Calculated properties

Ag1 La1 Sn1 (space group P4/nmm) / optB86b-vdW / average DOS within approximately ±0.2 eV of the Fermi level: 0.360 states/eV per atom
CaO2 (space group Cmcm) / r²SCAN+D3(BJ) / E_f: -2.14 eV atom⁻¹ [measured: CaO2 (I4/mmm): formation enthalpy -661 kJ/mol (298 K)]
Cs2 I2 K2 O1 (space group I4/mmm) / DFT-LDA / average electron effective mass: 0.32 m₀
Ba1 C3 Ca2 N6 (space group C2/m) / WC / theoretical electronic band gap: 3.47 eV
Hf1 N2 Ta2 Ti1 (space group Pm) / HSE / mean atomic volume: 13.4 Å³ per atom
La1 Sc1 Te1 (space group P4/nmm) / DFT-LDA / theoretical electronic band gap: 0.00 eV
Co1 La2 Ni1 O6 (space group R-3) / HSE / theoretical electronic band gap: 1.70 eV
K2HgCl4 (space group C2/m) / PET-OMat-S+D3(BJ) (machine-learned potential) / mean atomic volume: 28.7 Å³ per atom [measured: K2HgCl4 (Pnma): volume 30.60 Å³/atom (diffraction)]
Au1 Ni1 O2 (space group R-3m) / GGA-PBEsol / net spin moment: 0.21 Bohr magnetons per atom
Heusler TiFe2Sn (space group Fm-3m) / DFT-LDA / mean atomic volume: 12.9 Å³ per atom [measured: volume 13.96 Å³/atom (diffraction)]
Nb3 Te1 (space group Pm-3n) / HSE / E_f: -0.32 eV atom⁻¹
Cu1 In1 (space group C2/m) / r²SCAN / theoretical electronic band gap: 0.00 eV
Ag1 Te2 Y1 (space group P3m1) / GGA-PBEsol / E_f: -0.87 eV atom⁻¹
manganese disilicide (MnSi₂) (space group I4/mcm) / PET-OMat-S (machine-learned potential) (remark: without LO-TO splitting) / highest Γ-point phonon frequency: 416 cm⁻¹
Al2 As1 In2 P3 (space group R3m), -1.5% biaxial strain in the (0001) plane / r²SCAN / mean atomic volume: 23.1 Å³ per atom
Mg3 O2 S2 Zn1 (space group C2) / DFT-LDA / mean atomic volume: 15.8 Å³ per atom
Co1 Fe1 Ga1 Rh1 (space group Pmmm) / r²SCAN+rVV10 / average DOS within approximately ±0.4 eV of the Fermi level: 0.340 states/eV per atom / spin polarization ratio near the Fermi energy: 15.31 % / maximum local spin moment: 3.246 Bohr magnetons / mixing enthalpy with respect to P4/mmm Co₂FeGa and P4/mmm Rh₂FeGa: 15.57 meV/atom
Li1 P3 Si2 (space group Imm2), +2.25% shear strain between [001] and [100] / r²SCAN (remark: without LO-TO splitting) / highest Γ-point phonon frequency: 526 cm⁻¹
K1 La1 Li2 P2 (space group P-3m1) / DFT-LDA / bulk modulus B0: 39 GPa
Al1 Co6 In2 Sc3 (space group C2/m) / HSE / mean atomic volume: 14.0 Å³ per atom
LaAuS3 (space group P21/m) / SevenNet-l3i5+D3(BJ) (machine-learned potential) / θD from elastic constants: 179.8 K
magnesium fluoride (MgF₂) (space group Pa-3) / PET-OMAD-S (machine-learned potential) / Voigt–Reuss–Hill shear modulus: 57.45 GPa / E_Hill: 145.8 GPa / energy relative to the rutile phase: 54.08 meV/atom / Voigt-Reuss-Hill Poisson ratio ν_VRH: 0.269 / polycrystalline longitudinal sound velocity: 7.303 km s⁻¹ / vt (polycrystal): 4.104 km s⁻¹ [measured: MgF2 (P42/mnm): Young's modulus 140 GPa (single crystal), Poisson's ratio 0.269; MgF2 (rutile, P42/mnm): shear modulus 54.6 GPa (single crystal, 293 K, Hill average from single-crystal constants, ultrasonic pulse), longitudinal speed of sound 7.4 km/s (polycrystal), transverse speed of sound 4.14 km/s (polycrystal)]
In1 Rh2 Y2 (space group Immm) / HISS / mean atomic volume: 21.1 Å³ per atom
Cu2 Pd5 Pt1 (space group I4/mmm) / PET-OMat-S (machine-learned potential) / mean atomic volume: 14.5 Å³ per atom